Q: What does r2SCAN give for a (11-20)-oriented In₃Ga₂As₄Sb surface (R3m) (film thickness 6.4 Å)?
A: The calculated E_g^dir is 0.805 eV.

Q: What does PBEsol give for In_Al in Ag₂TlAlS₄ (I-4) (substitution level 1/4)?
A: The calculated widest gap in the density of states around E_F is 0.668 eV and the calculated energy gap between occupied and unoccupied states is 0.288 eV.

Task: estimate the PBEsol result for V₂WTa₂C₅ (R3m).
Answer: density of electronic states g(E) within roughly 0.4 eV on either side of the Fermi level 0.460 states/eV per atom

Task: estimate the r2SCAN result for the (11-20) surface of HfZrBiSb (P-3m1) (4.1 Å film).
Answer: surface formation energy 0.73 J/m^2

Task: estimate the PET-OMat-S (machine-learned potential) result for PdAgZnIn (F-43m).
Answer: lowest Γ-point phonon frequency excluding acoustic modes (imaginary reported as negative) 86.68 cm^-1

Q: What does SG4 give for Hf_Zr (6-fold site) in Zr₃W₃Al₂C₄ (P-3m1) (substitution level 1/12)?
A: The density of electronic states g(E) within roughly 0.4 eV on either side of the Fermi level is 0.368 states/eV per atom.

Q: What does PBEsol give for a film, in (110) orientation, of Ti₂FeIn (approximately 8 Å thick, indexed in the ordered unit cell, with Cd on the outermost In sites)?
A: The E_vac − E_F is 4.23 eV.

Q: What does PBEsol give for Y3Sc2 (R-3m)?
A: The lowest Γ-point phonon frequency excluding acoustic modes (imaginary reported as negative) is 50.14 cm^-1.

Task: estimate the PBEsol result for Mn_Fe in iron monosilicide (Pm-3m) (substitution level 1/16) (remark: doubtful: the average over energy may be far from the value at the Fermi level itself, and can even change the other way).
Answer: density of electronic states g(E) within roughly 0.4 eV on either side of the Fermi level 0.257 states/eV per atom

Task: estimate the SevenNet-0 (machine-learned potential) result for a (100)-oriented NpOSe surface (P4/nmm) (film thickness 3.8 Å).
Answer: surface formation energy 0.59 J/m^2

Task: estimate the MACE-MPA-0 (machine-learned potential) result for V₃PtRh₄ (Amm2).
Answer: polycrystalline shear modulus in the Voigt-Reuss-Hill approximation 89.15 GPa, modulus of elasticity (Hill average) 235.6 GPa, ω_max(Γ) of the simulation cell 214.3 cm^-1, ΔH_mix relative to V₃Rh₅ (Amm2) and V₃Pt₅ (Amm2) -3.260 meV per atom, Poisson's ratio (Voigt–Reuss–Hill average) 0.322 and polycrystalline longitudinal sound velocity 5.486 km s⁻¹

Task: estimate the LDA result for the (110) surface of LaPtAuGa2 (P4/nmm) (8.7 Å film) (remark: doubtful: it includes the strain energy of another functional's geometry).
Answer: surface formation energy 1.31 J/m^2

Q: What does vdW-DF2 give for v_Te (q = 0) (next to 3 Cr and 1 In) in InCr₃VTe₈ (R3m) (26-atom host supercell, chemical potentials taken from the elemental phases) (remark: doubtful: it includes the strain energy of another functional's geometry)?
A: The formation energy E_f is 0.52 eV.

Task: estimate the vdW-DF2 result for In_Si (5-fold site) in SrCuSi₃ (I4mm) (substitution level 1/27).
Answer: density of electronic states g(E) within roughly 0.4 eV on either side of the Fermi level 0.270 states/eV per atom

Task: estimate the MS-B86bl result for Cu4TiGeSe6 (Cm) (remark: doubtful: it includes the strain energy of another functional's geometry).
Answer: formation enthalpy -0.32 eV per atom

Task: estimate the r²SCAN+SOC result for Zn_Ga (site 1 of 3) in Ga₃Al₅N₇As (Cm) (substitution level 1/6).
Answer: density of electronic states g(E) within roughly 0.4 eV on either side of the Fermi level 0.023 states/eV per atom

Task: estimate the HSE03 result for the (100) surface of SrYSe2F (P4/nmm) (8.1 Å film).
Answer: calculated E_g^dir 1.428 eV

Q: What does HSE06 give for the (11-20) surface of Pb2SnS2Te (P-3m1) (4.3 Å film)?
A: The conduction band minimum below the vacuum level is 3.13 eV.

Q: What does PBEsol give for Sn_Bi in indium bismuthide (P4/nmm) (substitution level 1/16)?
A: The cell length a is 4.894 Å, the c-axis lattice parameter is 4.845 Å, the average nearest-neighbor distance at the 4-coordinate dopant site is 3.137 Å and the change in average atomic volume is -0.881 %.

Q: What does r²SCAN+rVV10 give for Pb substituting for As in MnPd5As (P4/mmm) (1 in 4)?
A: The energy of substitution is 1.64 eV.

Task: estimate the HSE06 result for Al_V in strontium orthovanadate (R-3m) (with 25% aluminum) (remark: doubtful: the cell's symmetry or starting geometry may have kept it from a lower structure).
Answer: calculated widest gap in the density of states around E_F 3.171 eV, calculated energy gap between occupied and unoccupied states 0.883 eV and largest local magnetic moment (spin contribution) 0.544 μB
Experiment gives undoped Sr3V2O8 (R-3m) a band gap of 3.45 eV (powder, 295 K, UV-visible diffuse reflectance).

Task: estimate the r2SCAN result for a (100) film of Rb2NbO3F (about 10 Å thick, with K for the outermost Rb).
Answer: ionization energy 4.13 eV

Q: What does EAM (force field) give for PtCoNi₆ (Pmm2)?
A: The average volume per atom is 11.1 Å^3/atom.

Q: What does HSE03 give for a (11-20)-oriented VNiGa surface (P6₃/mmc) (film thickness 8.2 Å) (remark: doubtful: it includes the strain energy of another functional's geometry)?
A: The surface formation energy is 1.87 J/m^2.

Q: What does SG4 give for Se_As (site 2 of 2) in In₄P₂AsSb (Cm) (substitution level 1/4) (remark: doubtful)?
A: The energy of substitution is -0.17 eV.

Q: What does r²SCAN+D3(BJ)-ATM+SOC give for a freestanding sheet of ZrTiI₄ (Cm) (1L nanosheet) (remark: doubtful: it includes the strain energy of another functional's geometry)?
A: The formation enthalpy is -1.10 eV per atom.

Q: What does SOGGA11 give for Mg_Y (q = 0) in Mg₃Y₃Au₂Cu (P31m) (27-atom host supercell, chemical potentials taken from the elemental phases) (remark: doubtful: it includes the strain energy of another functional's geometry)?
A: The formation energy E_f is 0.61 eV.

Q: What does LDA give for the (100) surface of ZrSbSe (Immm) (3.8 Å film)?
A: The density of electronic states g(E) within roughly 0.2 eV on either side of the Fermi level is 0.210 states/eV per atom.

Q: What does r2SCAN give for a freestanding sheet of nickel diselenide (P-3m1) (5-layer)?
A: The density of electronic states g(E) within roughly 0.2 eV on either side of the Fermi level is 0.423 states/eV per atom.

Task: estimate the HSE06 result for ZnGeSbP (I2₁2₁2₁).
Answer: calculated band-gap energy 0.76 eV

Task: estimate the WC result for MoCo₃Si₃Ge (P1) (remark: doubtful: it includes the strain energy of another functional's geometry).
Answer: ΔH_mix relative to MoCo₃Si₄ (R3) and MoCo₃Ge₄ (R3) 17.82 meV per atom

Task: estimate the r2SCAN result for a neutral Au vacancy in Mg4AuCu (I422) (48-atom cell).
Answer: mean radial displacement of the defect's first coordination shell (positive outward) -0.050 Å and maximum displacement of a host atom from its unrelaxed position 0.089 Å